Formula; Space group; Case; Theory; Remark; Result; measured
zinc aluminate spinel; Fd-3m; P replacing Zn (P_Zn), substitution level 1/8; DD-RSH-CAM; -; "calculated largest eigenvalue gap in the neighborhood of the Fermi level 4.471 eV; calculated ε(lowest unoccupied) − ε(highest occupied) 4.471 eV; total spin magnetic moment of the cell 1 μ_B; largest local magnetic moment (spin contribution) 0.396 μ_B"; -
AlGaIn2P4; Amm2; -; HSE06; -; "calculated largest eigenvalue gap in the neighborhood of the Fermi level 1.933 eV; calculated ε(lowest unoccupied) − ε(highest occupied) 1.933 eV"; Al0.25Ga0.25In0.5P (alloy, F-43m): band gap = 2.25 eV (disordered alloy, at direct-indirect crossover composition)
Al7P4As3; Cm; neutral As on the Al site (As_Al) (site 2 of 7), 42 atoms per supercell; HSE06; -; "calculated largest eigenvalue gap in the neighborhood of the Fermi level 0.893 eV; calculated ε(lowest unoccupied) − ε(highest occupied) 0.765 eV"; -
MgCd3Sn2O6; Pm; neutral Sn vacancy (site 1 of 2), 24-atom cell; r²SCAN0+SOC; -; "calculated largest eigenvalue gap in the neighborhood of the Fermi level 1.839 eV; calculated ε(lowest unoccupied) − ε(highest occupied) 1.839 eV"; -
zinc aluminum telluride; I-4; -; HSE06; -; "calculated largest eigenvalue gap in the neighborhood of the Fermi level 2.547 eV; calculated ε(lowest unoccupied) − ε(highest occupied) 2.547 eV"; -
SnPt3S4Se4; P-3m1; -; DD-RSH-CAM; -; "calculated largest eigenvalue gap in the neighborhood of the Fermi level 0.794 eV; calculated ε(lowest unoccupied) − ε(highest occupied) 0.794 eV"; -
B3P2Sb; P3m1; -; HSE06; -; "calculated largest eigenvalue gap in the neighborhood of the Fermi level 0.600 eV; calculated ε(lowest unoccupied) − ε(highest occupied) 0.600 eV"; -
AlIn2PAs2; P1; neutral As self-interstitial (As_i), 24 atoms per supercell; HSE12s; -; "calculated largest eigenvalue gap in the neighborhood of the Fermi level 0.462 eV; calculated ε(lowest unoccupied) − ε(highest occupied) 0.000 eV"; -
C-type lutetium disilicate; -; Se replacing Si (Se_Si), substitution level 1/6; r2SCAN; -; "calculated largest eigenvalue gap in the neighborhood of the Fermi level 4.297 eV; calculated ε(lowest unoccupied) − ε(highest occupied) 4.297 eV"; undoped Lu2Si2O7 (C2/m): optical gap = 7.15 eV (10 K, exciton peak in synchrotron VUV luminescence excitation)
MnBiVO5; P1; Cr substituting for Mn, 1 in 4; HSE06; -; "calculated largest eigenvalue gap in the neighborhood of the Fermi level 2.219 eV; calculated ε(lowest unoccupied) − ε(highest occupied) 2.219 eV; total spin magnetic moment of the cell 1 μ_B; largest local magnetic moment (spin contribution) 4.369 μ_B"; undoped MnBiVO5 (P-1): band gap = 1.8 eV (powder, diffuse reflectance)
Pb2ZrTiO6; Cm; H substituting for O (next to 2 Zr), 1 in 18; HSE06; doubtful: the cell isn't fully relaxed; "calculated largest eigenvalue gap in the neighborhood of the Fermi level 2.294 eV; calculated ε(lowest unoccupied) − ε(highest occupied) 1.219 eV; total spin magnetic moment of the cell 1 μ_B; largest local magnetic moment (spin contribution) 0.679 μ_B"; -
Sr2SnO4; P42/ncm; -; LAK; -; "calculated largest eigenvalue gap in the neighborhood of the Fermi level 3.820 eV; calculated ε(lowest unoccupied) − ε(highest occupied) 3.820 eV"; Sr2SnO4 (Cmce): optical gap = 4.6 eV (roughly, at an unstated temperature, by optical absorption)
thallium trichlorostannate; R3c; -; SCAN+rVV10; doubtful: it relaxed to a cell whose proportions differ from the given one's by over 8%; "calculated largest eigenvalue gap in the neighborhood of the Fermi level 3.408 eV; calculated ε(lowest unoccupied) − ε(highest occupied) 3.408 eV"; -
Zn2Cd5S6Se; R3m; -; HSE06; -; "calculated largest eigenvalue gap in the neighborhood of the Fermi level 2.154 eV; calculated ε(lowest unoccupied) − ε(highest occupied) 2.154 eV"; -
ordered CdS0.5Se0.5; Pmm2; -; HSE06; -; "calculated largest eigenvalue gap in the neighborhood of the Fermi level 1.663 eV; calculated ε(lowest unoccupied) − ε(highest occupied) 1.663 eV"; -
Ba3SiI2; Fddd; Ge substituting for Si, 1 in 4; HISS; -; "calculated largest eigenvalue gap in the neighborhood of the Fermi level 0.680 eV; calculated ε(lowest unoccupied) − ε(highest occupied) 0.680 eV"; -
ordered SnS0.5Se1.5; Pmn2_1; -; LDA; -; "calculated largest eigenvalue gap in the neighborhood of the Fermi level 0.449 eV; calculated ε(lowest unoccupied) − ε(highest occupied) 0.449 eV"; -
RhLiNa2H6; P-3m1; neutral Li self-interstitial (Li_i), 60 atoms per supercell; PBEsol; -; "calculated largest eigenvalue gap in the neighborhood of the Fermi level 2.636 eV; calculated ε(lowest unoccupied) − ε(highest occupied) 0.000 eV"; -
KRbS; Pnma; -; HSE06; -; "calculated largest eigenvalue gap in the neighborhood of the Fermi level 3.295 eV; calculated ε(lowest unoccupied) − ε(highest occupied) 3.295 eV"; -
Al2InSc3N6; Pmmm; -; PBE0; -; "calculated largest eigenvalue gap in the neighborhood of the Fermi level 2.624 eV; calculated ε(lowest unoccupied) − ε(highest occupied) 2.624 eV"; -
RbBeCl3; C2/m; Br substituting for Cl (4-fold site), 1 in 18; r²SCAN+SOC; -; "calculated largest eigenvalue gap in the neighborhood of the Fermi level 5.923 eV; calculated ε(lowest unoccupied) − ε(highest occupied) 5.923 eV"; -
WMnAl2O8; Cmmm; neutral Al on the W site (Al_W), 48 atoms per supercell; PBEsol; -; "calculated largest eigenvalue gap in the neighborhood of the Fermi level 0.225 eV; calculated ε(lowest unoccupied) − ε(highest occupied) 0.000 eV"; -
zinc-blende indium monoarsenide; F-43m; -; HSE12; -; "calculated largest eigenvalue gap in the neighborhood of the Fermi level 0.637 eV; calculated ε(lowest unoccupied) − ε(highest occupied) 0.637 eV"; band gap = 0.36 eV (cubic, 300 K)
Ag2BeSiTe4; I-4; Au replacing Ag (Au_Ag) (site 1 of 2), substitution level 1/16; DSH; -; "calculated largest eigenvalue gap in the neighborhood of the Fermi level 1.857 eV; calculated ε(lowest unoccupied) − ε(highest occupied) 1.857 eV"; -
CoTeBr; Cm; neutral vacant Te site (Va_Te), 36 atoms per supercell; HSE06; doubtful: the run may have ended in a false, metastable or unconverged electronic or spin state; "calculated largest eigenvalue gap in the neighborhood of the Fermi level 1.107 eV; calculated ε(lowest unoccupied) − ε(highest occupied) 1.107 eV; largest local magnetic moment (spin contribution) 1.835 μ_B"; -
Cd4ZnTe5; Cm; neutral Te vacancy (site 1 of 5), 30-atom cell; HSE06; -; "calculated largest eigenvalue gap in the neighborhood of the Fermi level 1.813 eV; calculated ε(lowest unoccupied) − ε(highest occupied) 1.813 eV"; Cd0.8Zn0.2Te (alloy, F-43m): optical gap = 1.57 eV (300 K, transmission cut-on energy, optical transmission)
MoW2Ta2S10; -; neutral Ta on the W site (Ta_W) (site 1 of 2) in a sheet, 30 atoms per supercell; optPBE-vdW; -; "calculated largest eigenvalue gap in the neighborhood of the Fermi level 1.207 eV; calculated ε(lowest unoccupied) − ε(highest occupied) 0.000 eV"; -
Cu3Fr3As2; R-3m; neutral vacant As site (Va_As), 32 atoms per supercell; DD-r²SCANH; -; "calculated largest eigenvalue gap in the neighborhood of the Fermi level 1.132 eV; calculated ε(lowest unoccupied) − ε(highest occupied) 0.853 eV; total spin magnetic moment of the cell 1 μ_B; largest local magnetic moment (spin contribution) 0.037 μ_B"; -
K3LaF6; C2/m; Gd substituting for La, 1 in 4; HSE06; -; "calculated largest eigenvalue gap in the neighborhood of the Fermi level 7.916 eV; calculated ε(lowest unoccupied) − ε(highest occupied) 7.916 eV; total spin magnetic moment of the cell 7 μ_B; largest local magnetic moment (spin contribution) 6.916 μ_B"; -
ordered Ga0.875Al0.125As; Fmm2; -; HSE06; -; "calculated largest eigenvalue gap in the neighborhood of the Fermi level 1.537 eV; calculated ε(lowest unoccupied) − ε(highest occupied) 1.537 eV"; -
YSiTe3; P-31m; Sb replacing Te (Sb_Te), substitution level 1/18; TASK; -; "calculated largest eigenvalue gap in the neighborhood of the Fermi level 0.584 eV; calculated ε(lowest unoccupied) − ε(highest occupied) 0.584 eV"; -
ZrHfLa2O7; Imma; neutral Hf self-interstitial (Hf_i), 44 atoms per supercell; DD-RSH-CAM; -; "calculated largest eigenvalue gap in the neighborhood of the Fermi level 3.461 eV; calculated ε(lowest unoccupied) − ε(highest occupied) 3.216 eV"; -